Simulation summary

- MoNi2Al (#123): DFT-PBEsol (remark: without LO-TO splitting) highest Γ-point phonon frequency 329 1/cm
- TiV3C2 (P3m1): HISS mean atomic volume 10.8 Å³/atom
- WMo2Pt (#40): optB88-vdW mean density of states in a window of roughly ±0.2 eV centred on E_F 0.906 states/eV per atom
- BaBe2P2 (#164): PET-OMat-S (machine-learned potential) bulk modulus B_0 64 GPa
- PdP2 (C2/c), on the lattice of NiP2: TPSS theoretical lowest direct bandgap 0.589 eV
- GaAl3N4 (#160), +1% biaxial strain in the (0001) plane: DFT (LDA) theoretical VBM–CBM gap 2.98 eV; vs observed: Al0.75Ga0.25N (alloy, wurtzite, P63mc): band gap 5.25 eV (film, 300 K, deep-UV photoluminescence)
- InScB2N4 (#121), on the lattice of InGaB2N4: DD-RSH-CAM theoretical lowest direct bandgap 3.889 eV
- Lu2SiO5 (#15): SevenNet-l3i5 (machine-learned potential) frequency of the lowest Γ-point optical mode (negative values denote imaginary frequencies) 74.73 1/cm
- Ca3Se2Te (#164): DD-PBE0 theoretical VBM–CBM gap 2.47 eV
- Zr2SnS6 (C2/m), on the lattice of Zr2TiS6: r²SCAN+rVV10 theoretical VBM–CBM gap 0.96 eV
- GaAlPSb (#24): MACE-MPA-0 (machine-learned potential) isotropic shear modulus μ (Hill approximation) 33.05 GPa, Hill-averaged Young's modulus 84.97 GPa, VRH Poisson's ratio 0.285, Vickers hardness predicted by an empirical model 4.991 GPa, isotropic aggregate V_P 5.143 km/s, shear sound speed (polycrystalline) 2.818 km/s
- Be2SSe (#115), +0.8% uniaxial strain along [110]: DFT-r2SCAN theoretical VBM–CBM gap 2.99 eV